Compound & Space group & System & Method & Remark & Calculated E$_{gap}$ [eV] & measured \\
\hline
Ta5NbN6 & P-62m & (10-10) surface, 13.5 Å film & r²SCAN & - & 0.0 & - \\
Sb$_2$Te$_3$ (antimony telluride) & #62 & - & PBE0@PBE & doubtful & 1.3 & Sb2Te3 (phase not stated): band gap = 0.3 eV (thermal gap, slowly crystallized samples; zero gap also reported) \\
CaH$_2$ (calcium hydride) & #225 & (110)-oriented surface, film 11.4 angstroms in thickness & r²SCAN & - & 1.2 & - \\
NiClBr & R3m & - & PBE+D3(BJ) & - & 0.8 & - \\
CsI$_3$ (cesium triiodide) & #62 & (001)-oriented surface, film 5.0 angstroms in thickness & PBEsol & - & 2.2 & bulk CsI3 (Pnma): band gap = 1.79 eV (single crystal) \\
Al$_2$NP & #160 & - & HSE06 & doubtful: the step to a band edge, which was taken from another method's bands, may not hold here & 0.0 & - \\
BiSbTe3 & R3m & sheet, 2 layers & r²SCAN+rVV10 & - & 0.6 & - \\
YBr (yttrium monobromide) & #164 & two-dimensional crystal, 1-layer slab & rVV10 & - & 0.0 & - \\
chalcopyrite MgSnAs$_2$(110) surface & - & film 4.3 angstroms in thickness & HSE06@PBE & - & 1.9 & - \\
Ba3GaN3 & - & (0001) film, about 8 Å thick (on the ordered crystal's own axes), with Al for the outermost Ga & HSE06 & - & 1.4 & - \\
SnSi$_2$Ge$_3$(100) surface & #119 & hydrogen-terminated film, 4.0 Å thick & PBE & - & 1.4 & - \\
Cu3Au-type TiZn$_3$(111) surface & - & film 17.8 angstroms in thickness & RPBE & - & 0.0 & - \\
AgI (silver iodide) & #225 & - & LDA & - & 0.4 & AgI (phase not stated): band gap = 2.8 eV (298 K) \\
rutile GeO2 & P42/mnm & - & HSE06@PBE & - & 3.4 & optical gap = 5.35 eV (rutile, direct-allowed transition) \\
Al$_2$AsSb(11$\bar{2}$0) surface & #160 & film 6.3 angstroms in thickness & HSE06@PBE & - & 0.7 & - \\
CaFCl & P3m1 & - & rVV10 & - & 4.6 & - \\
MoCo & - & (101) thin film, approximately 8 Å thick, {111} in cubic notation, with rhodium replacing the outermost cobalt & LDA (VWN) & - & 0.0 & - \\
B4 magnesium sulfide(10$\bar{1}$0) surface & - & film 10.5 angstroms in thickness & HSE06@PBE & - & 4.3 & - \\
K$_2$PtC$_2$(11$\bar{2}$0) surface & #164 & film 10.2 angstroms in thickness & HSE06@PBE & - & 1.5 & - \\
MoTe$_4$Br & #2 & two-dimensional crystal, 1-layer slab & HSE06@PBE & - & 1.6 & - \\
CsRbCl$_2$(10$\bar{1}$0) surface & #164 & film 4.0 angstroms in thickness & HSE06@PBE & - & 5.7 & - \\
hcp Al & P63/mmc & (11-20) surface, 7.1 Å film & PBE & - & 0.0 & bulk Al (phase not stated): band gap = 0 eV (a metal, no gap) \\
Ta6C5Si & C2/m & (100) surface, 14.6 Å film & r²SCAN+D3(BJ)-ATM & - & 0.0 & - \\
LaYO3 & P2/m & - & PBE0@PBE & - & 6.2 & - \\
Zr3Se2S4 & P-1 & sheet, 1 layer & HSE06@PBE & - & 1.9 & - \\
Ga$_2$CO(11$\bar{2}$0) surface & #156 & film 5.0 angstroms in thickness & PBE & - & 0.0 & - \\
Pt$_4$SeS$_7$ & - & two-dimensional crystal & r²SCAN & - & 1.9 & - \\
Ti$_2$CSn MAX phase(11$\bar{2}$0) surface & - & film 6.3 angstroms in thickness & r²SCAN & - & 0.0 & - \\
Lu$_2$TaNbO$_8$ & #3 & - & HSE06@PBE & - & 5.6 & - \\
Al3BAs4 & R3m & (11-20) surface, 5.8 Å film & HSE06 & - & 0.5 & - \\
HfGe$_3$Si$_2$N$_8$ & #6 & - & mBJ & - & 3.5 & - \\
trigonal Cd2AsBr & P3m1 & (11-20) slab, film thickness 4.4 Å & PBE+D3(BJ) & - & 2.1 & - \\